Simulation summary

Compound & Symmetry & measured & Theory & Remark & Incompressibility [GPa] \\
\hline
Al8PdPt3 & No. 221 & - & PBEsol & - & 135 \\
O8Sn3Sr2 & No. 12 & - & PBEsol & - & 109 \\
Bi3Cd2CsMg2 & No. 99 & - & PBEsol & - & 23 \\
LiBa2AgP2 & P-6m2 & - & PBEsol & - & 51 \\
Ca2GeO4 & Pbam & - & SevenNet-0 (machine-learned potential) & - & 125 \\
Mo2Ti3 & No. 166 & - & MACE-MPA-0 (machine-learned potential) & - & 148 \\
InRu2Zr & No. 225 & - & PET-OMat-S (machine-learned potential) & - & 170 \\
Ge2La2RhRu & No. 115 & - & PET-OMat-S (machine-learned potential) & - & 63 \\
CoNiP4W2 & No. 164 & - & SevenNet-0 (machine-learned potential) & - & 180 \\
CuTiZr & No. 74 & - & PET-OMAD-S (machine-learned potential) & - & 107 \\
Ca2MgS3 & No. 71 & - & r2SCAN & - & 66 \\
Hf3SnS8 & P2 & - & PET-OMAD-S (machine-learned potential) & - & 79 \\
CaGa2Mg6Sr3 & No. 160 & - & PBEsol & - & 31 \\
Ca2DyS3 & P-3m1 & - & PET-OMat-S (machine-learned potential) & - & 68 \\
Fe2H2OS2Sr2 & No. 139 & - & PBEsol & - & 47 \\
InO3Sn & No. 162 & - & HSE06+D3(BJ) & - & 101 \\
AlCo3W2 & No. 65 & - & EAM (force field) & - & 173 \\
CdLaY2 & No. 123 & - & PET-MAD-S 1.6 (machine-learned potential) & - & 42 \\
Na2ScTe4Y & No. 10 & - & PBEsol & - & 34 \\
BaBiCaO6P & No. 146 & - & MACE-MPA-0+D3(BJ) (machine-learned potential) & - & 119 \\
zincblende MgSe & - & MgSe (Fm-3m): bulk modulus 62.8 GPa (powder, energy-dispersive X-ray diffraction under pressure) & r2SCAN & - & 50 \\
Zr4GaSnN2 & P-6m2 & - & MACE-MPA-0 (machine-learned potential) & - & 153 \\
MgO4Se & No. 82 & - & PET-OMAD-S (machine-learned potential) & - & 13 \\
In2SeBr6 & I4/m & - & PBEsol & - & 19 \\
Y6AlGaN2 & Fm-3m & - & PBEsol & - & 96 \\
GeO6SiSn & No. 149 & - & HSE06 & - & 252 \\
TiAgGa & Amm2 & - & PET-OMat-S (machine-learned potential) & - & 107 \\
Ag4Fr2Rb2Se3Te & No. 8 & - & PBEsol & - & 30 \\
CSn11 & No. 156 & - & PBEsol & - & 45 \\
Al3AsSb2 & No. 186 & - & PBEsol & - & 58 \\
Ge6S5Se & No. 8 & - & rVV10 & doubtful: it relaxed to a cell whose proportions differ from the given one's by over 8% & 32 \\
Bi2Mg2Zn & No. 156 & - & PBEsol & - & 42 \\